{"compound": "F₃NbO", "space_group": "#44", "method": "r²SCAN+D4", "volume per atom [Å³ per atom]": 13.1}
{"compound": "rock-salt YSb", "space_group": "Fm-3m", "method": "HSE06", "volume per atom [Å³ per atom]": 29.7, "experiment": "volume 29.28 Å³/atom (diffraction)"}
{"compound": "Br₃CoRb", "space_group": "#167", "method": "r²SCAN+rVV10", "volume per atom [Å³ per atom]": 27.4}
{"compound": "FeNiSb₂", "space_group": "#58", "method": "r2SCAN", "volume per atom [Å³ per atom]": 18.1}
{"compound": "MgVO3", "space_group": "Cmcm", "method": "r²SCAN+rVV10", "volume per atom [Å³ per atom]": 13.8, "experiment": "MgVO3 (Cmmm): volume 13.88 Å³/atom (diffraction)"}
{"compound": "HHgSbSr", "space_group": "#156", "method": "r2SCAN", "volume per atom [Å³ per atom]": 24.0}
{"compound": "Na2CdO2", "space_group": "P21/c", "method": "r2SCAN", "volume per atom [Å³ per atom]": 15.0}
{"compound": "Gd₂Ge₅Ru₃", "space_group": "#72", "method": "r2SCAN", "volume per atom [Å³ per atom]": 17.7}
{"compound": "Ba₄BiO₈Pb", "space_group": "#10", "method": "r2SCAN", "volume per atom [Å³ per atom]": 18.2}
{"compound": "B₁₈Cl₂₄Lu₈O₂₇", "space_group": "#157", "method": "r²SCAN+rVV10", "volume per atom [Å³ per atom]": 17.8}
{"compound": "CrCs₂Li₂Se₄", "space_group": "#72", "method": "r²SCAN+rVV10", "volume per atom [Å³ per atom]": 28.2}
{"compound": "U3SnO", "space_group": "Pm-3m", "method": "PBE", "volume per atom [Å³ per atom]": 20.6}
{"compound": "BaMg4GeAs2", "space_group": "P4/mmm", "method": "r2SCAN", "volume per atom [Å³ per atom]": 24.4}
{"compound": "Ca₃I₂Si", "space_group": "#164", "method": "r²SCAN+rVV10", "volume per atom [Å³ per atom]": 33.9}
{"compound": "La₂MnO₆V", "space_group": "#14", "method": "PBE", "volume per atom [Å³ per atom]": 12.5}
{"compound": "O₂Os", "space_group": "#60", "method": "r2SCAN", "volume per atom [Å³ per atom]": 10.3, "experiment": "O2Os (P42/mnm): volume 10.75 Å³/atom (diffraction)"}
{"compound": "FeMgNa₂O₄", "space_group": "#13", "method": "r²SCAN+U", "volume per atom [Å³ per atom]": 10.4}
{"compound": "KMgO₄P", "space_group": "#82", "method": "r2SCAN", "volume per atom [Å³ per atom]": 15.5}
{"compound": "B₂CsF₇", "space_group": "#32", "method": "PBE", "volume per atom [Å³ per atom]": 18.3}
{"compound": "RbW3Se3", "space_group": "P63/m", "method": "r2SCAN", "volume per atom [Å³ per atom]": 24.9}
{"compound": "Mn2AsF", "space_group": "P4/mmm", "method": "r2SCAN", "volume per atom [Å³ per atom]": 16.0}
{"compound": "SrPt2Si2", "space_group": "I4/mmm", "method": "r2SCAN", "volume per atom [Å³ per atom]": 18.6}
{"compound": "Zr6Pd2Pt", "space_group": "I4/mcm", "method": "r2SCAN", "volume per atom [Å³ per atom]": 20.2}
{"compound": "Rb2ReN3", "space_group": "Cmcm", "method": "PBE", "volume per atom [Å³ per atom]": 23.1}